DFT results

At the PBE+U level, rhombohedral barium chromate(V) (Ba₃Cr₂O₈) (R3̄m) shows a calculated lowest direct bandgap of 0.63 eV. At the MS2 level, triclinic NaYbP₂S₆ (P1̄) shows a volume of 22.5 Å3/atom. According to RPBE, EuF2 (Fm-3m) has a bulk modulus B0 of 55 GPa. Experiment gives EuF2 (Fm-3m) a bulk modulus of 64.4 GPa (fluorite, single crystal, 300 K, adiabatic, from single-crystal constants, ultrasonic pulse). According to BLYP, spinel cobalt(II,III) oxide (remark: the highest polar mode's) has a Γ-point TO mode frequency of 567 cm⁻¹. According to DFT (PBE), α-TeO2 (P41212) has a static dielectric constant ε0 of 24.5. Measurements on TeO2 (P41212) find a static permittivity of 23.4 (single crystal, 298 K). At the PBE+D3 level, δ-dinickel silicide shows an elastic stiffness coefficient c33 of 357 GPa, an elastic stiffness coefficient c44 of 63.8 GPa and an elastic stiffness coefficient c66 of 76.0 GPa. At the PET-MAD (a learned potential that was trained on r2SCAN), at its own relaxed structure and not DFT's level, hexagonal scandium germanide (Sc₅Ge₃) (P6₃/mcm) shows an enthalpy of formation of -0.94 eV per atom. According to B3LYP, cubic yttrium nickel antimonide (YNiSb) (F4̄3m) has a volume of 21.9 Å3/atom. As measured, it has a volume of 20.96 Å³/atom (diffraction).